DFT results

DFT-PBE gives AuCu3-type LuGa₃ (2 1 1) a surface energy per unit area of 0.87 J/m^2.
In the lab, DyAsO4 (I41/amd) shows a volume of 13.10 Å³/atom (diffraction). DFT-r2SCAN predicts that xenotime-type DyAsO₄ has a cell volume per atom of 13.0 Å³ per atom.
DFT-r2SCAN predicts that MnCu₅Be₂ (space group I4/mmm) has a formation energy of -0.06 eV per atom.
VASP (PBEsol with hybrid band edges) gives GaSb, doped with 10^18.3 cm⁻³ Be, grown at 700 °C with anion share 1 and 10^−1 bar of hydrogen, annealed at 400 °C a log₁₀ of the valence-band hole concentration in cm⁻³ of 18.39, an acceptor level EA of 0.0101 eV, a log10 of the compensating charge density in cm⁻³ of 15.98 and a thermodynamic supersaturation of -0.740 eV.
DFT-r2SCAN predicts that La₂Pt₂InGe₂Sb (space group Immm) has a magnetic moment per atom of 0.00 μ_B/atom.
r2SCAN+rVV10 predicts that Cs₂Mg₂(SO₄)₃ (space group P2₁3) has a cell volume per atom of 13.5 Å³ per atom.
HSE (33% exact exchange) with PBEsol spin-orbit shift gives Li-doped (10^17.5 cm⁻³) CuBr alloyed with 35% CuI and grown at 220 °C with an anion share of 1 an acceptor level EA of 0.207 eV.
When Na3PO4 (P-421c) is measured, the cohesive energy is 3550.7 kJ/mol, or 4.6 eV per atom (298 K). DFT-r2SCAN gives Na3PO4 (space group R3c) a D_calc of 2.71 g/cc, a ΔE vs. competing phases of 29 meV per atom and an E_coh per atom of 4.59 eV per atom.